We ran PBE+D3 on a neutral carbon interstitial in calcite-type zinc(II) carbonate (40-atom supercell) and found that its calculated widest band gap in the vicinity of the Fermi level is 1.940 eV and its calculated electronic gap between occupied and empty levels is 1.940 eV.
We ran PBE+rVV10L on copper substituting for lead (site 2 of 2) in lead zirconate titanate 50/50 (P4mm) (1 in every 6 substituted) (remark: doubtful) and found that its calculated widest band gap in the vicinity of the Fermi level is 0.492 eV.
We ran PBE0@PBE on a neutral selenium-on-cadmium antisite defect in Cd2SSe (P-4m2) (32-atom supercell) and found that its calculated widest band gap in the vicinity of the Fermi level is 2.131 eV and its calculated electronic gap between occupied and empty levels is 2.131 eV.
When aluminum substituting for zinc in ZnMgO2 (Amm2) (12.5% Al-doped, under -0.5% (10-10) epitaxial strain) is calculated with PBE+D3, the calculated widest band gap in the vicinity of the Fermi level is 1.319 eV and the calculated electronic gap between occupied and empty levels is 0.000 eV. In the lab, Mg0.5Zn0.5O (alloy) shows a band gap of 4.5 eV (film).
We ran PBE0@PBE on magnesium germanium nitride (R3m) and found that its calculated widest band gap in the vicinity of the Fermi level is 2.204 eV and its calculated electronic gap between occupied and empty levels is 2.204 eV. In the lab, MgGeN2 (Pna21) shows a band gap of 4.28 eV (film, optical transmittance).
We ran PBE on germanium substituting for tin in Sn2HfSiO8 (C2/m) (1 in every 6 substituted) and found that its calculated widest band gap in the vicinity of the Fermi level is 2.125 eV and its calculated electronic gap between occupied and empty levels is 2.125 eV.
When a neutral Li vacancy (site 3 of 5) in Li5PCl2 (P2/m) (32-atom cell) is calculated with HSE06, the calculated widest band gap in the vicinity of the Fermi level is 1.940 eV, the calculated electronic gap between occupied and empty levels is 0.000 eV and the maximum site-projected spin moment is 0.115 μ_B.
When a neutral tungsten interstitial in tungstia (P4/mmm) (-1% biaxial strain in the (001) plane, 32-atom supercell) is calculated with PBEsol (remark: doubtful: the moment doesn't fit the electron count, so bands are partly filled on this k-mesh), the calculated widest band gap in the vicinity of the Fermi level is 0.943 eV and the calculated electronic gap between occupied and empty levels is 0.000 eV. Experimentally, undoped WO3 (phase not stated) has a band gap of 2.8 eV (orthorhombic).
We ran HSEsol on Ga6N5P (Cm) and found that its calculated widest band gap in the vicinity of the Fermi level is 0.550 eV and its calculated electronic gap between occupied and empty levels is 0.550 eV.
We ran PBE on hafnium substituting for yttrium (4-fold site) in LuY2LaO6 (P3m1) (1 in every 6 substituted) (remark: doubtful) and found that its calculated widest band gap in the vicinity of the Fermi level is 3.557 eV.
We ran PBE on a neutral selenium interstitial in Zn6S5Se (P3m1) (36-atom supercell) and found that its calculated widest band gap in the vicinity of the Fermi level is 0.925 eV and its calculated electronic gap between occupied and empty levels is 0.925 eV.
When Si substituting for B in a sheet of BN (11.1% Si) is calculated with HSEsol, the calculated widest band gap in the vicinity of the Fermi level is 2.720 eV, the calculated electronic gap between occupied and empty levels is 2.720 eV, the M_tot per cell is 1 μ_B and the maximum site-projected spin moment is 0.255 μ_B.